Compound & Symmetry & Case & measured & Theory & Remark & Result \\
\hline
Ge2SSe & - & sheet & - & GGA-PBEsol & - & average two-dimensional elastic modulus E$_{2D}$ 42.50 N/m \\
anatase (TiO$_{2}$) & - & - & bulk modulus = 179 GPa (anatase, single crystal, 298 K, high-pressure single-crystal X-ray diffraction) & DFT-LDA & - & B$_{0}$ 204 GPa \\
ordered ZrS$_{1.5}$Se$_{0.5}$ & P3m1 & - & - & rev-vdW-DF2 & - & calculated bandgap 0.5 eV \\
PbAs$_{2}$S$_{4}$ & Pnma & at 3 GPa & PbAs2S4 (Pnma) at ambient pressure: volume = 23.16 Å³/atom (diffraction) & GGA-PBE & - & atomic volume 21 Å^3/atom \\
ordered Ga$_{0.25}$Al$_{0.75}$As & Pm & +2.25% shear strain between [001] and [100] & - & PBEsol+D3(BJ) & - & hole effective mass m$_{h}$* harmonically averaged over directions 0.200 m₀ \\
NaAgCl2 & P3m1 & - & - & r²SCAN & doubtful & hole effective mass m$_{h}$* harmonically averaged over directions 1.577 m₀ \\
MnTe & P6$_{3}$/mmc & - & ordered moment = 4.62 μB (for Mn, at 2 K, by neutron diffraction, on a single crystal) & GGA-PBE & not the ground state & density of states N(E) averaged over approximately E$_{F}$ ± 0.2 eV 0.661 states/eV per atom; near-E$_{F}$ spin polarization -6.56 %; largest atomic spin magnetic moment 3.830 Bohr magnetons \\
RbLaS2 & R-3m & -1% biaxial strain in the (0001) plane & unstrained RbLaS2 (R-3m): volume = 30.54 Å³/atom (293 K, diffraction) & GGA-PBE & - & atomic volume 31 Å^3/atom \\
2H-SnS$_{2}$ & - & +1.6% biaxial strain in the (0001) plane & unstrained SnS2 (CdI2 type, P-3m1): smallest direct gap = 2.88 eV (single crystal, forbidden direct transitions, optical absorption) & B3LYP & - & calculated min. direct gap 2.466 eV \\
TlGa$_{2}$Sb$_{3}$ & I$\bar{4}$m2 & - & - & PET-OMat-S (machine-learned potential) & - & single-crystal elastic constant C44 27.47 GPa \\
BaB6 & Pm-3m & - & - & r²SCAN & without LO-TO splitting & highest-frequency Γ mode without LO–TO splitting 1111 1/cm \\
cubic K3Sb & Fm-3m & at 2 GPa & K3Sb (cubic, Fm-3m): band gap = 1.4 eV (p-type photocathode) & HSE06@PBE & - & calculated bandgap 2.3 eV \\